Simulation summary

With r²SCAN, we obtain for a neutral single vacancy (V_{Si}) (site 4 of 4) in silicon (No. 12) (48-atom cell, from the pure elements) (remark: doubtful: it includes the strain energy of another functional's geometry) an energy of formation of 3.35 eV.

Calculations on a neutral interstitial fluorine atom (F_{i}) in gallium(III) nitride (36-atom cell) with GGA-PBEsol (remark: doubtful) yield a total spin moment ms of the cell of 0.002 μB and a largest atomic spin magnetic moment of 0.000 μB.

Calculations on CsCl-type CoTi(110) surface (4.2 Å film) with GGA-PBE yield a work function Φ of 4.05 eV.

Calculations on Mg2H4MoWO10 (No. 1) with GGA-PBEsol yield a conduction-band effective mass of 4.13 m_e.

Calculations on the neutral antimony vacancy (V_{Sb}) in In2AlAs2Sb (No. 44) (30-atom cell, from the pure elements) with LDA (remark: doubtful: it includes the strain energy of another functional's geometry) yield an energy of formation of 2.78 eV.

With PET-OMat-S (machine-learned potential), we obtain for ordered Si0.5Ge0.1Sn0.4 (No. 160) a Hill-averaged shear modulus GH of 36.36 GPa, a modulus of elasticity (Hill average) of 89.36 GPa, an elastic constant C11 of 108.8 GPa, an elastic constant C12 of 32.32 GPa, an elastic constant C13 of 23.77 GPa and an elastic constant C33 of 116.8 GPa.

With GGA-PBE, we obtain for the (001) surface of FeB (Cmcm) (4.4 Å film) (remark: doubtful: it includes the strain energy of another functional's geometry) a surface energy σ of 3.04 J m⁻².

Calculations on the neutral phosphorus vacancy (V_{P}) (site 2 of 5) in Ta2Nb4AsP5 (No. 8) (36-atom cell) with r²SCAN yield a mean outward NN displacement Δr around the defect of 0.019 Å and a maximum host-atom displacement Δr_max of 0.056 Å.

Calculations on an arsenic atom occupying a tellurium lattice site (As_{Te}) in B2CTe (No. 160) (25% As) with GGA-PBE yield a DOS near EF (about ±0.4 eV) of 0.179 states/eV per atom.

Calculations on the (110) surface plane of Fe-Co-Ni compound Fe2CoNi (No. 123) (5.1 Å film) with LDA yield a DOS near EF (about ±0.2 eV) of 1.414 states/eV per atom, a spin polarization near EF of -21.64 % and a largest atomic spin magnetic moment of 2.614 μB.

Calculations on the titanium tungsten germanide Ti2WGe6 (No. 21) with GGA-PBEsol yield a DOS near EF (about ±0.4 eV) of 0.348 states/eV per atom.

With GGA-PBEsol, we obtain for N substituting for Ge in SiGe (P-6m2) (under +0.8% of biaxial strain in the (0001) plane, 1 in 18) (remark: doubtful) a total spin moment ms of the cell of 0.477 μB and a largest atomic spin magnetic moment of 0.079 μB.

With GGA-PBEsol, we obtain for NaCl-type lanthanum monoselenide(001) surface (18.3 Å film) a DOS near EF (about ±0.2 eV) of 0.637 states/eV per atom.

With GGA-PBE, we obtain for Mn2SbBi(11-20) surface (No. 187) (4.2 Å film) an average nearest-neighbor distance of 2.679 Å, a height difference between the highest and lowest nuclei in the film of 2.974 Å and a closest atom–atom distance of 2.653 Å.

Calculations on the (100) surface plane of vanadium cobalt silicide VCoSi (No. 62) (5.9 Å film) with GGA-PBEsol yield an average nearest-neighbor distance of 2.288 Å, a height difference between the highest and lowest nuclei in the film of 5.662 Å and a closest atom–atom distance of 2.213 Å.

Calculations on the (11-20) surface plane of Co-Ag compound CoAg (No. 187) (5.3 Å film) with WC yield a computed band gap of 0.00 eV.

With GGA-PBEsol, we obtain for rutile germanium oxide(001) surface (8.7 Å film) an average nearest-neighbor distance of 1.831 Å, a height difference between the highest and lowest nuclei in the film of 7.589 Å and a closest atom–atom distance of 1.804 Å.

Calculations on the (010) surface plane of zirconium chromium nitride Zr4CrN5 (No. 71) (6.8 Å film) with HSE06 yield a computed band gap of 0.00 eV.

With MACE-MPA-0 (machine-learned potential), we obtain for Zr substituting for Ti in TiTaNbC3 (P3m1) (1 in 4) a substitution energy E_sub of 0.22 eV.

With PET-OMat-S (machine-learned potential), we obtain for the lithium molybdenum carbide LiMoC2 (No. 166) an atomic volume of 10.6 Å3/atom.

Calculations on the neutral silicon vacancy (V_{Si}) (next to 1 C) in Si3CGe2 (No. 8) (30-atom cell, from the pure elements) with GGA-PBE (remark: doubtful: it includes the strain energy of another functional's geometry) yield an energy of formation of 1.63 eV.

Calculations on hexagonal close-packed magnesium metal(0001) surface (10.3 Å film) with GGA-PBEsol yield a work function Φ of 3.80 eV. Experimentally, it has a work function of 3.84 eV (hcp, (0001) face).

Calculations on the neutral oxygen self-interstitial (O_{i}) in lanthanum yttrium oxide LaY3O6 (No. 156) (30-atom cell, from the pure elements) with GGA-PBE (remark: doubtful: it includes the strain energy of another functional's geometry) yield an energy of formation of 0.74 eV.

Calculations on the (001) surface plane of titanium tungsten silicide Ti2WSi6 (No. 21) (6.5 Å film) with GGA-PBEsol yield an average nearest-neighbor distance of 2.561 Å, a height difference between the highest and lowest nuclei in the film of 4.363 Å and a closest atom–atom distance of 2.557 Å.

With r2SCAN+rVV10, we obtain for a molybdenum atom occupying a tungsten lattice site (Mo_{W}) in niobium tungsten selenide NbWSe4 (No. 187) (1 in 4) a substitution energy E_sub of -0.45 eV.

With vdW-DF-C09, we obtain for the (101) surface plane of barium manganese phosphide BaMn2P2 (No. 139) (7.2 Å film) a DOS near EF (about ±0.2 eV) of 0.788 states/eV per atom, a spin polarization near EF of -54.90 % and a largest atomic spin magnetic moment of 2.827 μB.

With r²SCAN, we obtain for PtPdGeSi(010) surface (No. 11) (3.6 Å film) a DOS near EF (about ±0.2 eV) of 0.602 states/eV per atom.

With GGA-PBEsol, we obtain for InGaAsSb(11-20) surface (No. 156) (4.3 Å film) an average nearest-neighbor distance of 2.502 Å, a height difference between the highest and lowest nuclei in the film of 2.757 Å and a closest atom–atom distance of 2.412 Å.

With GGA-PBE, we obtain for the (100) surface plane of Co-Cu compound CoCu2 (No. 12) (6.1 Å film) a net magnetization of 0.50 Bohr magnetons per atom.

With PET-MAD-S 1.6 (machine-learned potential), we obtain for the neutral silicon self-interstitial (Si_{i}) in Hf6AlSiC4 (No. 187) (36-atom cell, from the pure elements) an energy of formation of -0.35 eV.

With LDA, we obtain for the (100) surface plane of Mn-Fe-Ni compound MnFeNi2 (No. 119) (5.2 Å film) (remark: not the ground state; doubtful) a work function Φ of 4.95 eV.

Calculations on the (11-20) surface of YAuGe (P63mc) (6.7 Å film) with PET-OMat-S (machine-learned potential) yield a surface energy σ of 1.14 J m⁻².